DFT results

G0W0 from r2SCAN, before the exciton predicts that zinc-blende ZnSe (space group #216) has a computed QP gap E_g (G₀W₀, no e–h interaction) of 2.77 eV.
r2SCAN+U gives orthorhombic Ba2Co2O5 (space group #46) a largest atomic magnetic moment of 2.50 μ_B, a μ_0M of 0.09 T, an absolute value of the spin polarization at E_F of 58 % and a FM stabilisation energy against the most favourable competing order of -18 meV per magnetic atom.
DFT (PBE) gives Ta4VB4 (space group Cmmm) a ΔH_f of -0.7 eV per atom.
r2SCAN meta-GGA predicts that rhombohedral BaSiF6 (barium silicofluoride) (space group #166) has a clamped-ion permittivity ε_∞ computed with the r2SCAN functional of 2.14.
r2SCAN+U gives TlMnPO4 (space group P63) a density ρ of 5.12 g/cm³ and an energy above the convex hull of competing phases of 16 meV atom⁻¹.
r2SCAN meta-GGA gives rhombohedral KNiCl3 (potassium trichloronickelate(II)) (space group #148) a ΔH_f of -1.5 eV per atom.
Experimentally, MgSc2Se4 (Fd-3m) has a band gap of 2.3 eV (powder, optical absorption). GW (G0W0 from r2SCAN) gives spinel magnesium scandium selenide a computed band gap of 2.7 eV.
rev-vdW-DF2 gives Ge2AsNCl2 (space group Pc) a density ρ of 3.52 g/cm³.
HSE06 hybrid DFT predicts that tetragonal Ba3Hf2ZrO9 (space group #123) has a ΔH_f of -3.4 eV per atom.
HSE06 hybrid DFT gives orthorhombic Cs2ZnSn (space group #63) a computed lowest direct bandgap of 1.06 eV.
HSE06 hybrid DFT gives wurtzite-derived Zn2PN3 a computed lowest direct bandgap of 4.97 eV and a density ρ of 5.38 g/cm³.
r2SCAN+rVV10 gives cubic Sr2CuFeO6 (space group #225) a magnetization M of 0.0 μ_B/atom.
r2SCAN meta-GGA predicts that PdCuAu (space group P4/mmm) has a ΔH_f of -0.1 eV per atom.
Measurements on VBr2 (P-3m1) find a density of 4.58 g/cm³ (298 K). r2SCAN+U gives 1T-vanadium dibromide a density ρ of 4.29 g/cm³ and an energy above the convex hull of competing phases of -220 meV atom⁻¹.
r2SCAN+U predicts that rhombohedral Li4Fe3AlO8 (space group #166) has a largest atomic magnetic moment of 3.99 μ_B, a μ_0M of 0.00 T and a FM stabilisation energy against the most favourable competing order of -2.6 meV per magnetic atom.
DFT (PBE) predicts that tetragonal Cr2TaO6 (space group #136) has a ΔH_f of -2.3 eV per atom.
r2SCAN+rVV10 predicts that orthorhombic Hg2SnSe4 (space group #31) has a bulk modulus B of 30 GPa.
r2SCAN meta-GGA predicts that monoclinic La3YO6 (space group #6) has a computed band gap of 4.2 eV.
r2SCAN+rVV10 gives tetragonal HgMn2Te2 (space group #139) a density ρ of 6.44 g/cm³ and a cohesion energy of 2.94 eV per atom.
r2SCAN meta-GGA predicts that tetragonal Eu2VO4 (space group #139) has a ΔH_f of -3.1 eV per atom.
DFT (PBE) gives tetragonal ScTi2Fe2Al3 (space group #99) an atomic volume of 15 Å^3/atom.
r2SCAN+U predicts that rhombohedral MnHf(BO3)2 (space group #148) has an atomic volume of 10 Å^3/atom.
r2SCAN meta-GGA gives monoclinic CuP2 (copper diphosphide) (space group #14) a magnetization M of 0.0 μ_B/atom.
r2SCAN+U predicts that triclinic Cs5Na4Ce3F18 (space group #1) (remark: the magnetic order is undecided) has a magnetization M of 0.1 μ_B/atom.